LaIn₃ (Pm3̄m, #221) was studied in GGA-PBEsol (remark: doubtful), where its density of states within about 0.2 eV of the Fermi level equals 0.564 states/eV per atom and its mean Fermi velocity equals 4.854 10⁵ m/s.
WMoAl₁₀ (P312, #149) (uniaxial [11̄00] strain of +0.75%) was studied in PET-OMat-S (machine-learned potential), where its energy relative to the unstrained cell equals 0.566 meV/atom and its uniaxial stress, positive in tension equals 1.582 GPa.
PbZnSSe (P3m1, #156) was studied in GGA-PBEsol, where its hole mass (harmonic mean over directions) equals 0.468 m_e.
Within DFT-LDA, a sheet of WReS4 is found to have a mean distance to the nearest neighbour of 2.377 Å, a height between the outermost atoms of 3.291 Å, a lattice constant a of 3.080 Å, a lattice constant b of 5.435 Å and a mean distance from the W site to its 6 nearest neighbours of 2.402 Å.
Within GGA-PBE, InGaN₂ (Pmn2₁, #31) (uniaxial [010] strain of -2%) is found to have a volume of 14 Å³ per atom.
GaInAlN₃ (Imm2, #44) was studied in DFT-LDA, where its calculated band gap equals 1.0 eV.
Ba3Ru2SnO9 (Cmmm) was studied in r2SCAN meta-GGA (remark: doubtful: it includes the strain energy of another functional's geometry), where its formation energy equals -2.1 eV per atom.
Within GFN1-xTB (tight binding), Ni₆GeSi₅ (Pmm2, #25) (-1.2% equibiaxial strain in (001)) (remark: doubtful: it relaxed to a cell whose proportions differ from the given one's by over 8%) is found to have a volume of 13 Å³ per atom.
Sc₄InN₅ (C2/m, #12) was studied in GGA-PBEsol, where its volume equals 11 Å³ per atom.
VFe2Al (Fm-3m) was studied in HSE06 hybrid DFT, where its calculated smallest direct gap equals 1.405 eV.
When unstrained Ti3AlC2 (MAX phase, P63/mmc) is measured, the band gap is 0 eV (a metal, no gap). Within WC, alpha-Ti₃AlC₂ (+1% equibiaxial strain in (0001)) is found to have a calculated band gap of 0.0 eV.
Mg₂CdPAs (P3m1, #156) (using the Mg₂ZnPAs cell parameters) was studied in GGA-PBE, where its mean distance to the nearest neighbour equals 2.619 Å and its mean distance from the Cd site to its 4 nearest neighbours equals 2.633 Å.
Within DFT-LDA, B₂NP (P6̄m2, #187) is found to have a formation energy of 0.0 eV per atom.
Measurements on CdIn2O4 (Fd-3m) find a volume of 13.75 Å³/atom (diffraction). spinel CdIn₂O₄ was studied in GGA-PBE, where its volume equals 15 Å³ per atom.
In₃GaSe₄ (I4̄2m, #121) was studied in GGA-PBEsol, where its volume equals 26 Å³ per atom.
Ta₃Mo₃N₄ (P4mm, #99) was studied in vdW-DF, where its density of states within about 0.2 eV of the Fermi level equals 0.309 states/eV per atom.